First-principles data

Crystal, Space group, Case, observed, Theory, Remark, Result
tetragonal Pt2Si, -, +1.5% uniaxial strain along [100], unstrained Pt2Si (I4/mmm): volume = 15.49 Å³/atom (diffraction), PBEsol, -, mean atomic volume 15.3 Å^3/atom
TaNbGe, P3m1, -, -, PBEsol, -, (ρλ)_avg over directions 13.79 10⁻¹⁶ Ω m²; basal-plane ρλ 13.38 10⁻¹⁶ Ω m²; (ρλ)_c 14.70 10⁻¹⁶ Ω m²; ν (Hill average) 0.394; polycrystalline longitudinal sound velocity 4.509 km/s; transverse acoustic velocity vT in polycrystalline form 1.887 km/s
orthorhombic SrLa3Bi2, Immm, -, -, r2SCAN, -, La–neighbour distance averaged over the 5 closest atoms 3.446 Å
zinc-blende Si0.5Ge0.5, F-43m, "-1.5% biaxial strain in the (001) plane, other dimensions held", -, GW (G0W0@PBE), -, theoretical Eg (direct) 2.874 eV
hexagonal close-packed Sn, -, -, -, PET-MAD-S 1.6 (machine-learned potential), -, energy referenced to the white-tin (A5) structure 111.7 meV/atom
rhombohedral TlBiSe2, R-3m, -, -, vdW-DF-C09, doubtful: the gap is so narrow that the bands may be crossed or inverted, theoretical Eg (direct) 0.107 eV
trigonal ordered Sc0.5Al0.5N, P3m1, +2.4% biaxial strain in the (0001) plane, -, PBEsol, -, lattice constant a 3.406 Å; cell parameter along the c axis 4.859 Å; mass per unit volume 3.401 g/cm3; average nearest-neighbor distance 1.950 Å; minimum first-shell coordination distance d_min of N 1.891 Å; maximum distance from N to its first-shell neighbors 2.154 Å
InAlP2, P3m1, -4.5% biaxial strain in the (0001) plane, "Al0.5In0.5P (alloy, F-43m): smallest direct gap = 2.61 eV (film, 6e+17 carriers per cm³, p-type cladding layer in laser structure, photoreflectance)", GW (G0W0@PBE), -, theoretical Eg (direct) 2.053 eV
B20 PtGa, -, -, -, LDA, -, N(E) within ~0.2 eV of EF 0.201 states/eV per atom
LiPt7, Fm-3m, -, -, AM05, -, N(E) within ~0.2 eV of EF 1.063 states/eV per atom
anti-La2O3-type Mg3Sb2, -, "-1.5% uniaxial strain along [11-20], other dimensions held", -, PBEsol, -, lowest optical phonon frequency at Γ (imaginary shown as negative) 76.93 cm^-1
tetragonal HfTa2C3, I4/mmm, -, -, PET-OMAD-S (machine-learned potential), -, ΔHf -0.82 eV per atom